Calculated properties

According to DFT (LDA), FeNi$_{2}$HgN [P4/mmm] has a magnetic moment of 0.4 μB/atom. According to DFT (PBEsol), Ni2Cu [P-3m1] has a magnetic moment of 0.3 μB/atom. At the TASK level, VFeCoSi [F-43m] (remark: doubtful) shows a magnetic moment of 0.5 μB/atom. Experimentally, VFeCoSi (alloy, Fm-3m) has a saturation moment per atom of 0.525 μB (film, 10 K, saturation magnetisation). At the DFT (r2SCAN) level, Sr$_{2}$Mn$_{2}$OSe$_{2}$F$_{2}$ [I4/mmm] shows a magnetic moment of 0.0 μB/atom. At the hybrid DFT (HSE06) level, NbCoNiSi$_{2}$ [I$\bar{4}$m2] shows a magnetic moment of 0.4 μB/atom. According to DFT (r2SCAN), LaFeCo2 [C2/m] has a magnetic moment of 1.2 μB/atom. According to hybrid DFT (HSE06), Li$_{2}$CrInO$_{4}$ [C2/m] has a magnetic moment of 0.0 μB/atom. According to BLYP, Bi$_{2}$CrInO$_{6}$ [R3] has a magnetic moment of 0.3 μB/atom. At the DFT (PBEsol) level, Sr$_{2}$CoZnO$_{2}$Se$_{2}$ [P3m1] (under uniaxial strain of -0.5% in the [11$\bar{2}$0] direction) (remark: not the ground state; doubtful: the k-mesh, or the interpolation on it, may be too coarse) shows a magnetic moment of 0.4 μB/atom. According to DFT (PBEsol), Y$_{6}$CoO$_{12}$ [R$\bar{3}$] has a magnetic moment of 0.2 μB/atom. According to HISS, TaTiCo$_{4}$Al$_{4}$ [Cmmm] has a magnetic moment of 0.7 μB/atom. According to rVV10, VPtS3Se [P3m1] has a magnetic moment of 0.2 μB/atom. According to PBEsol+SOC, Fe$_{6}$SbSi [P4/mmm] has a magnetic moment of 1.3 μB/atom. At the r²SCAN+SOC level, CsLi2CeCl6 [R-3] shows a magnetic moment of 0.1 μB/atom. At the OFR2 level, CoPt3 [R-3m] shows a magnetic moment of 0.7 μB/atom. Measurements on Co0.25Pt0.75 (Pm-3m) find a saturation moment per atom of 0.7 μB. At the vdW-DF level, Pb3FeNb2O9 [P-3m1] shows a magnetic moment of 0.3 μB/atom. According to LDA+U, Sr$_{2}$Mn$_{2}$OTe$_{2}$F$_{2}$ [I4/mmm] has a magnetic moment of 0.0 μB/atom. At the vdW-DF level, Fe3PtB2 [Fmm2] shows a magnetic moment of 1.1 μB/atom. According to DFT (r2SCAN), CoCuAg$_{8}$ [Cmmm] (remark: not the ground state) has a magnetic moment of 0.2 μB/atom. At the hybrid DFT (HSE06) level, LaPdMnGe$_{2}$ [I$\bar{4}$m2] ((110) plane strained biaxially by -1%) shows a magnetic moment of 0.9 μB/atom. According to DFT (LDA), Ca$_{2}$VNi$_{2}$ [C2/m] has a magnetic moment of 0.0 μB/atom. At the DFT (PBEsol) level, MnBeZn$_{2}$O$_{4}$ [I$\bar{4}$2m] (under uniaxial strain of -1.6% in the [110] direction) shows a magnetic moment of 0.6 μB/atom. According to DFT (LDA), CrCuTe$_{4}$ [P2/m] ((100) plane strained biaxially by -3%) has a magnetic moment of 0.4 μB/atom. According to r²SCAN+rVV10, CrAlSe$_{3}$ [Cmc2$_{1}$] has a magnetic moment of 0.6 μB/atom. According to hybrid DFT (HSE06), CoPbF$_{6}$ [R$\bar{3}$] has a magnetic moment of 0.4 μB/atom. At the DFT (r2SCAN) level, NbVRh$_{2}$Pt$_{2}$Zn$_{2}$ [C222] shows a magnetic moment of 0.1 μB/atom. According to DFT (r2SCAN), FePtAgNi5 [P4/mmm] has a magnetic moment of 0.9 μB/atom. At the AM05 level, CrAu$_{3}$ [Pm$\bar{3}$m] shows a magnetic moment of 1.1 μB/atom. At the DFT (PBEsol) level, Li$_{2}$MnSnSe$_{4}$ [I$\bar{4}$] ((001) plane strained biaxially by -1.5%) shows a magnetic moment of 0.0 μB/atom. At the DFT (r2SCAN) level, RhMn [Pm$\bar{3}$m] shows a magnetic moment of 2.1 μB/atom. At the DFT (r2SCAN) level, CsAuMnTe$_{2}$ [Cmme] (constrained to the CsAuHgTe$_{2}$ lattice) shows a magnetic moment of 1.0 μB/atom. According to DFT (PBEsol), NbNiCo$_{4}$ [F$\bar{4}$3m] has a magnetic moment of 0.7 μB/atom.